hybrid DFT (HSE06) run on ScPd4Au (space group F-43m) finished: computed E_gap = 0.00 eV
HISS run on HfNi (space group P4/nmm) finished: computed E_gap = 0.00 eV
hybrid DFT (HSE06) run on Mg3Zn3S2TeSe3 (space group Cm) finished: computed E_gap = 2.23 eV
DFT (r2SCAN) run on HgCd2S2Te (space group P3m1) finished: computed E_gap = 0.00 eV
hybrid DFT (HSE06) run on BaSr2O3 (space group Immm) finished: computed E_gap = 3.76 eV
HISS run on GdYBi (space group I4/mmm) finished: computed E_gap = 0.00 eV
hybrid DFT (HSE06) run on ordered HgSe0.5Te0.5 (space group I-42d) finished: computed E_gap = 0.00 eV
HSEsol+SOC run on purple plague (AuAl2) (space group Fm-3m) finished: computed E_gap = 0.00 eV; vs experimental value: band gap 0 eV (a metal, no gap)
HSE03 run on Mo3TiC2Ge2 (space group P3m1) finished: computed E_gap = 0.00 eV
hybrid DFT (HSE06) run on BaCaAsBr (space group R-3m) finished: computed E_gap = 2.83 eV
hybrid DFT (HSE06) run on FrNS3 (space group R3m) (remark: doubtful: the cell may not be fully relaxed) finished: computed E_gap = 0.96 eV
SG4 run on Fr2WOCl5 (space group I4mm) finished: computed E_gap = 0.00 eV
HSE03 run on AgGaTe2 (space group R3m) finished: computed E_gap = 0.00 eV; vs experimental value: AgGaTe2 (chalcopyrite, I-42d): band gap 1.32 eV (direct)
DFT (r2SCAN) run on RbK2LaCl6 (space group R3), uniaxially strained by +1.5% along [0001] finished: computed E_gap = 5.30 eV
DD-RSH-CAM run on KLiCdO2 (space group P3m1) finished: computed E_gap = 3.92 eV
DFT (LDA) run on SrCdAsI (space group R-3m) finished: computed E_gap = 0.53 eV
DFT (r2SCAN) run on Rb3TaSeTe3 (space group R3m), keeping the K3TaSeTe3 lattice finished: computed E_gap = 1.69 eV
DFT (LDA) run on Pd5SnSi (space group P4/mmm) finished: computed E_gap = 0.00 eV
hybrid DFT (HSE06) run on RbPtO6I (space group P312), keeping the KPtO6I lattice finished: computed E_gap = 3.86 eV
N12-SX run on HfZrTi2Ni4Ge4 (space group Pm), +1.12% shear strain between [010] and [001] (remark: doubtful: the k-points may have missed a band edge, or a crossing of bands) finished: computed E_gap = 0.79 eV
SCAN0 run on InN (space group F-43m), -0.8% biaxial strain in the (001) plane finished: computed E_gap = 1.42 eV; vs experimental value: unstrained InN (zincblende, F-43m): band gap 0.61 eV (direct)
DFT (PBEsol) run on Ca6Mg2C (space group Fm-3m) finished: computed E_gap = 0.00 eV
HSE12 run on half-Heusler ScPdSb, +1% (001) biaxial strain finished: computed E_gap = 0.49 eV; vs experimental value: unstrained ScPdSb (F-43m): band gap 0.23 eV
hybrid DFT (HSE06) run on Pb2Zn4S5Se (space group R3m), keeping the Hg2Zn4S5Se lattice finished: computed E_gap = 1.51 eV